crystal; symmetry; case; method; remark; result; experimental value
calcium zirconium antimonide CaZrSb₂; R3̄m, rhombohedral; -; DFT (r2SCAN); -; average energy of a set of vacancies 2.28 eV; -
sodium silver scandium oxide NaAgSc₂O₄; P6₃/mmc, hexagonal; (101̄0) surface; r2SCAN+rVV10; -; "E_vac − E_CBM (semilocal DFT) 2.46 eV; IE (semilocal DFT) 5.66 eV"; -
Sr3CuSbTe2; P63/mmc; -; DD-r2SCANH with spin-orbit coupling; -; calculated band gap 1.15 eV; -
half-Heusler TaCoSn; -; -; DFT-PBEsol; -; formation energy from the elements -0.34 eV atom⁻¹; -
LiAc2NbO6; P21/c; -; DFT (r2SCAN); -; "ρ_calc 8.03 g/cm³; energy relative to competing phases -27 meV/atom; cohesive energy E_c 6.53 eV atom⁻¹"; -
Sc4Mg3Si2; P2/m; (10-1) surface; DFT (r2SCAN); -; work function φ 3.49 eV; -
TiNi6Pt4ZnAl8; P4/mmm; (1110) surface; DFT (r2SCAN); on (1 1 10), C next to Ti, H to Pt; adsorption energy ΔE_ads of CH₄ dissociated into neighboring fragments, calculated with r2SCAN 0.11 eV; -
magnesium manganese tantalum oxide MgMnTa₄O₁₂; Cmmm, orthorhombic; -; hybrid DFT (HSE06); -; "ρ_calc 7.92 g/cm³; energy relative to competing phases 7 meV/atom"; -
Al₅C₃N(213̄0) surface; P6₃/mmc, hexagonal; -; DFT (r2SCAN); -; surface formation energy 1.94 J m-2; -
rubidium lanthanum iridium oxide Rb₃LaIrO₆; R3̄c, rhombohedral; -; DFT-PBEsol; -; average volume per atom 18.3 Å3/atom; -
NiHf3S6; P21/m; -; DFT (r2SCAN); -; formation energy from the elements -1.62 eV atom⁻¹; -
intermetallic Pr₂IrAg; P2₁/m, monoclinic; -; DFT (r2SCAN); -; average volume per atom 26.0 Å3/atom; -
alpha-yttrium dicarbide; -; -; rev-vdW-DF2; -; formation energy from the elements -0.32 eV atom⁻¹; formation enthalpy -91 kJ/mol (Knudsen effusion mass spectrometry at 2270-2550 K)
Cu₃O₂(O₂); C2/c, monoclinic; -; r2SCAN+U+rVV10; -; average volume per atom 10.0 Å3/atom; -
intermetallic Ni₅Pd₄; Immm, orthorhombic; -; DFT (r2SCAN); -; average volume per atom 12.8 Å3/atom; -
zirconium antimonide ZrSb₃; P2₁/m, monoclinic; (001) surface; r2SCAN+D3; -; surface formation energy 0.26 J m-2; -
tin telluride Sn₇Te₈; P4/mmm, tetragonal; (210) surface; r2SCAN+rVV10; -; surface formation energy 0.38 J m-2; -
K2TaNbTe4; P-6m2; -; r2SCAN+rVV10; -; "ρ_calc 6.45 g/cm³; energy relative to competing phases 73 meV/atom; cohesive energy E_c 4.07 eV atom⁻¹"; -
Li₅AlSiSe₂; P3̄m1, trigonal; neutral vacancy on the selenium sublattice (VSe), Se-rich; DFT (r2SCAN); -; E_form 4.95 eV; -
LiZn₆Mo₁₆TcO₅₆; P1, triclinic; -; DFT (r2SCAN); -; "ρ_calc 3.35 g/cm³; energy relative to competing phases 72 meV/atom"; -
protactinium scandium carbide PaSc₅C₅; Cm, monoclinic; -; hybrid DFT (HSE06); -; calculated band gap 0.51 eV; -
magnesium zinc indium sulfide Mg₃ZnIn₈S₁₆; Pm, monoclinic; -; r2SCAN+rVV10; -; bulk modulus 77 GPa; -
Ti2SiC; P63/mmc; -; DFT (r2SCAN); -; bulk modulus 174 GPa; -
Ag2ScS2Cl; P-3m1; -; hybrid DFT (HSE06); -; "calculated minimum direct band gap 1.59 eV; calculated E_g (with SOC) 1.54 eV"; -
Sn₃O₄F₄; P4̄m2, tetragonal; -; r2SCAN+rVV10; -; "shear elastic modulus 50 GPa; Young modulus 127 GPa"; -
La5LuYSc3Al5SiO23N; C2; -; hybrid DFT (HSE06); -; "calculated minimum direct band gap 3.57 eV; calculated E_g (with SOC) 3.54 eV; ρ_calc 5.34 g/cm³; energy relative to competing phases 31 meV/atom"; -
potassium scandium sulfide KSc₃S₅; C2/m, monoclinic; -; hybrid DFT (HSE06); -; calculated band gap 2.47 eV; -
indium vanadium iodide InVI₃; Cmcm, orthorhombic; -; r2SCAN+rVV10; the magnetic order is undecided; net magnetization 0.60 Bohr magnetons per atom; -
ZnSeO4; Pnma; -; r2SCAN+rVV10; -; bulk modulus 73 GPa; -
ilmenite-type lithium tantalate; -; -; r2SCAN+rVV10; -; formation energy from the elements -2.92 eV atom⁻¹; LiTaO3 (rhombohedral, R3c): formation enthalpy -1416 kJ/mol (powder, 298 K, oxide melt solution calorimetry with thermochemical cycle)
potassium lanthanum indium telluride K₂La₅In₂Te₆; P3̄m1, trigonal; -; r2SCAN+rVV10; -; average volume per atom 35.3 Å3/atom; -
MoTeO₆(102) surface; P2₁, monoclinic; -; r2SCAN+U; -; ionisation energy 8.41 eV; -